According to DFT (r2SCAN), Cu2GeS3 (Imm2) has an atomic volume of 18.3 A^3/atom.
At the r²SCAN+rVV10 level, Hf2In2N (P6_3/mmc) shows an atomic volume of 18.5 A^3/atom.
At the r²SCAN+D4 level, ordered GeSe0.75S0.25 (Pm) shows an atomic volume of 23.3 A^3/atom.
According to r²SCAN+U, InVO3 (Pnma) has an atomic volume of 10.9 A^3/atom.
Experiment gives SiO2 (P3221) a volume of 12.55 Å³/atom (diffraction). At the DFT (r2SCAN) level, SiO2 (I-43m) shows an atomic volume of 18.8 A^3/atom.
At the DFT (r2SCAN) level, Ca4AlSi3 (Imm2) shows an atomic volume of 24.9 A^3/atom.
At the DFT (r2SCAN) level, Ti2W3N6 (P6_3/mcm) shows an atomic volume of 10.3 A^3/atom.
At the DFT (r2SCAN) level, Cd2CoMnSi2O10 (P-1) shows an atomic volume of 10.7 A^3/atom.
At the DFT (r2SCAN) level, MgThN2 (Imma) shows an atomic volume of 15.4 A^3/atom.
At the DFT (r2SCAN) level, Ta2WSb (P4/nmm) shows an atomic volume of 20.0 A^3/atom.
According to DFT (r2SCAN), Sc3TlSb2Te2 (R-3m) has an atomic volume of 28.5 A^3/atom.
At the r²SCAN+U level, CuCo7(TeO4)(SO4)7 (P1) shows an atomic volume of 11.4 A^3/atom.
At the DFT (r2SCAN) level, Ca3B2N4 (Pm-3m) (treated as non-magnetic) shows an atomic volume of 14.1 A^3/atom.
At the vdW-DF-cx level, Y2Sc2O4(OH)2Se (R-3m) shows an atomic volume of 12.5 A^3/atom.
According to r²SCANh, Ag16Cd7PdSi8Se24S8 (Cm) has an atomic volume of 24.6 A^3/atom.
At the DFT (r2SCAN) level, K3NaFe2O8 (C2/c) shows an atomic volume of 15.5 A^3/atom.
At the PBE0 level, CaC2-type BaC2 shows an atomic volume of 23.0 A^3/atom.
At the DFT (r2SCAN) level, Hf4In2C3 (P-3m1) shows an atomic volume of 16.1 A^3/atom.
At the r²SCAN+rVV10 level, CsLa4InTe4 (P2/m) shows an atomic volume of 37.6 A^3/atom.
At the r²SCAN+rVV10 level, La6YBiO12 (R-3) shows an atomic volume of 17.6 A^3/atom.
At the BEEF-vdW level, YPt (P6_3/mmc) shows an atomic volume of 24.2 A^3/atom.
At the DFT (r2SCAN) level, AlSi3C3N (P3m1) shows an atomic volume of 10.4 A^3/atom.
According to DFT (r2SCAN), Ni3Pb2Sn (P-3m1) has an atomic volume of 20.0 A^3/atom.
According to r²SCAN+rVV10, MgBeTe2 (Pmc2_1) has an atomic volume of 27.6 A^3/atom.
Experimentally, ScAlO3 (Pnma) has a volume of 9.30 Å³/atom (283 K, diffraction). According to DFT (r2SCAN), ScAlO3 (P6_3cm) has an atomic volume of 10.2 A^3/atom.
At the r²SCAN+rVV10 level, Cs3Na2CuAs2 (P6_3/mmc) shows an atomic volume of 34.0 A^3/atom.
Experimentally, SnWO4 (Pnna) has a volume of 13.65 Å³/atom (diffraction). At the r²SCAN+U+rVV10 level, cubic SnWO4 shows an atomic volume of 15.8 A^3/atom.
At the DFT (r2SCAN) level, Pt3AuHgIn (C2/m) shows an atomic volume of 17.2 A^3/atom.
According to DFT (r2SCAN), BiCuO2 (P21/m) has an atomic volume of 16.1 A^3/atom.
According to DFT (r2SCAN), Zn2Ga2S5 (P1) has an atomic volume of 20.6 A^3/atom.
At the r²SCAN+U level, Sm2LuMnO6 (P2_1/c) shows an atomic volume of 13.0 A^3/atom.
According to DFT (r2SCAN), LiMgZnAlS4 (I-4) has an atomic volume of 20.4 A^3/atom.